Computed values

## GaBiO₃ (#26)
HSE06 results
calculated minimum direct band gap: 3.49 eV

## SnCrSrAs₂ (#63)
r2SCAN results
ΔE_f: -0.6 eV/atom

## GaIr₂Co₅ (#65)
r2SCAN results
net magnetic moment μ: 1.4 Bohr magnetons per atom

## CrFe₂NaOF₈ (#62)
r2SCAN+U results
largest atom-resolved magnetic moment: 3.92 μ_B
saturation magnetisation μ_0M_s: 0.00 T
FM stabilisation energy against the most favourable competing order: -125 meV per magnetic atom

## PdHf₅Ca (#12)
r2SCAN results
ΔE_f: -0.2 eV/atom

## Rh2As (Fm-3m)
r2SCAN results
ΔE_f: -0.5 eV/atom

## Zn2GeO3 (Pma2)
r2SCAN results
calculated minimum direct band gap: 1.55 eV

## RuAlO₃ (#139)
r2SCAN results
largest atom-resolved magnetic moment: 1.12 μ_B
saturation magnetisation μ_0M_s: 0.00 T
FM stabilisation energy against the most favourable competing order: -18 meV per magnetic atom

## NaBO2 (I-42d)
HSE06 results
calculated minimum direct band gap: 8.43 eV

## BeCu₂ (#227)
r2SCAN results
rigidity modulus: 55 GPa
elastic modulus: 146 GPa

## Al₂CoGd (#63)
r2SCAN results
calculated band gap: 0.0 eV

## RbLi3TiS4 (R3m)
HSEsol results
calculated minimum direct band gap: 4.14 eV
crystal density: 2.12 g/cm3

## Nb5Co4Ge (P1)
r2SCAN results
crystal density: 8.73 g/cm3
E_hull (compound itself excluded from the hull): 116 meV/atom
atomization energy per atom: 5.62 eV/atom
DOS at E_F: 0.61 per eV per atom

## Fe₈MgCa₄O₁₇ (#5)
r2SCAN+U results
rigidity modulus: 66 GPa
elastic modulus: 174 GPa

## Zr₂InSiN₅ (#129)
r2SCAN results
net magnetic moment μ: 0.0 Bohr magnetons per atom

## RuO₂H (#31)
r2SCAN results
ΔE_f: -1.0 eV/atom

## CaCu₃Ge₂V₂O₁₂ (#201)
r2SCAN results
ΔE_f: -1.9 eV/atom

## wurtzite-stannite copper magnesium tin sulfide
a photovoltaic cell's simulation (drift-diffusion, with HSE06's gap and AMSET on r2SCAN's bands) results
solar-to-electric conversion efficiency: 17.6 %
solar cell fill factor in sunlight: 80 %
short-circuit current density J_sc normalized to solar irradiance: 243 mA/W
PV cell open circuit voltage under solar irradiation: 0.90 V

## Ti5W3In2 (Pmmm)
r2SCAN results
cell volume per atom: 17 Å3/atom

## delafossite cuprous chromite
HSE06 results
largest atom-resolved magnetic moment: 2.46 μ_B
saturation magnetisation μ_0M_s: 0.00 T
FM stabilisation energy against the most favourable competing order: -9 meV per magnetic atom
experiment: ordered moment = 2.8 μB (single crystal, for Cr, 5 K, neutron diffraction)

## Rh2OS2 (P21/m)
r2SCAN+rVV10 results
crystal density: 6.27 g/cm3
E_hull (compound itself excluded from the hull): 147 meV/atom
atomization energy per atom: 4.75 eV/atom

## B20 FeGe (P213)
PBEsol results
K_0: 188 GPa
experiment: bulk modulus = 135 GPa (cubic B20, 230 K, high-pressure synchrotron powder diffraction)

## Cu₂GeSb₂S₆ (#8), (130) face
r2SCAN+rVV10 results
remark: may be polar
E_surf: 0.4 J/m2

## NbAlPtO₆ (#18)
r2SCAN results
cell volume per atom: 10 Å3/atom